We ran rev-vdW-DF2 on AgGaP₂Se₆ in P-31c (+0.5% biaxial strain in the (0001) plane) and found that its strain energy per atom is 0.370 meV per atom and its half-trace of the in-plane stress tensor (compression negative) is 0.569 GPa.
When ordered Ta₀.₈₇₅Nb₀.₁₂₅ in Pmmm is calculated with MS-B86bl, the electronic density of states near the Fermi level (within about 0.2 eV) is 1.370 states/eV per atom.
When InAl₅As₃P₃ in P3m1 (-1.5% uniaxial strain along [11-20]) is calculated with HSE06, the calculated bandgap energy is 1.1 eV.
When Hf5Al2N3 in R-3m is calculated with PBEsol, the lowest optical phonon frequency at Γ (imaginary shown as negative) is 53.19 1/cm.
We ran r²SCAN on L10 NiPt in P4/mmm (+1.5% shear strain between [001] and [100]) and found that its electronic density of states near the Fermi level (within about 0.2 eV) is 0.998 states/eV per atom, its average vF is 4.106 10⁵ m/s, its spin polarization near the Fermi level is -62.10 %, its largest local magnetic moment (spin contribution) is 0.948 μ_B, its strain energy per atom is 1.261 meV per atom and its shear stress is 2.054 GPa. In the lab, unstrained Ni0.5Pt0.5 (alloy, Fm-3m) shows an ordered moment of 0.28 μB (for Ni, magnetic diffuse neutron scattering).
We ran DSH on C₆H₁₁F₆N₂P in P2₁/c and found that its calculated bandgap energy is 8.6 eV.
We ran r²SCAN on ordered Mg₀.₅Zn₀.₅S₀.₂₅Te₀.₇₅ in R3m and found that its polycrystalline shear modulus in the Voigt-Reuss-Hill approximation is 17.43 GPa, its Hill-averaged Young's modulus is 46.35 GPa, its c11 is 68.56 GPa, its c12 is 32.94 GPa and its c13 is 29.39 GPa.
When Sr₃Ge₂O₇ in I4/mmm (-3% uniaxial strain along [110]) is calculated with MACE-MPA-0 (machine-learned potential), the strain energy per atom is 8.982 meV per atom and the σ (uniaxial, tension positive) is -7.804 GPa.
When C₁₂H₈O₄S₄ in C222₁ (+2.4% biaxial strain in the (001) plane) is calculated with r²SCAN+D3(BJ), the distance from oxygen to the furthest atom in its first coordination sphere is 1.450 Å and the out-of-plane strain normal to (001) is -0.983 %.
We ran r²SCAN on Mo₂CrRuN₄ in P3m1 and found that its unit cell dimension a is 2.812 Å, its c-axis lattice parameter is 11.11 Å, its density ρ is 8.751 g cm⁻³ and its average nearest-neighbor distance is 2.090 Å.
We ran PBEsol on InSnSb in R3m and found that its calculated bandgap energy is 0.0 eV.
When 4H-zinc monosulfide (-2% uniaxial strain along [1-100]) is calculated with HSE06, the calculated bandgap energy is 3.3 eV. Measurements on unstrained ZnS (4H, P63mc) find a band gap of 3.85 eV.
We ran rVV10+SOC on USbTe in P4/nmm and found that its electronic density of states near the Fermi level (within about 0.2 eV) is 1.529 states/eV per atom, its largest local magnetic moment (spin contribution) is 2.106 μ_B and its largest magnitude of the atomic orbital moment μL is 2.501 μ_B. As measured, it has an ordered moment of 1.93 μB (tetragonal P4/nmm, single crystal, for U, magnetization).
When CuBSSe in Cc (at 16 GPa) is calculated with HSE06, the calculated minimum direct band gap is 2.006 eV and the hole conductivity effective mass (directional harmonic mean) is 0.344 m₀.
When C₅H₃ClN₂O₂ in P1 is calculated with optB86b-vdW, the calculated bandgap energy is 2.5 eV.
When Sc₄ZrAg in P4/mmm (+0.8% biaxial strain in the (001) plane) is calculated with MACE-MPA-0 (machine-learned potential), the strain energy per atom is 0.577 meV per atom and the half-trace of the in-plane stress tensor (compression negative) is 0.494 GPa.
When Ag₂In₄BiSbTe₄ in C222 is calculated with r²SCAN, the E_form is -0.3 eV/atom.
When Pr₂PdZnO₆ in R-3 is calculated with MACE-MPA-0 (machine-learned potential), the V/N is 13 Å³/atom.
When PbGe₂Cl₆ in C2/m is calculated with rev-vdW-DF2, the calculated bandgap energy is 2.7 eV.
When Cr₄RhPt in F-43m is calculated with r²SCAN, the unit cell dimension a is 6.656 Å and the density ρ is 11.40 g cm⁻³.
We ran PET-OMat-S (machine-learned potential) on Ba5SnS6 in C2/m (-1.5% biaxial strain in the (100) plane) and found that its strain energy per atom is 3.166 meV per atom and its half-trace of the in-plane stress tensor (compression negative) is -1.071 GPa.
We ran r²SCAN on MoCrSb4 in Cm and found that its V/N is 22 Å³/atom.
When K₄TlInCl₆ in C2/m (+1% biaxial strain in the (010) plane) is calculated with r²SCAN, the V/N is 32 Å³/atom.
When MnPdP in P-62m is calculated with optB88-vdW (remark: not the ground state), the calculated bandgap energy is 0.0 eV.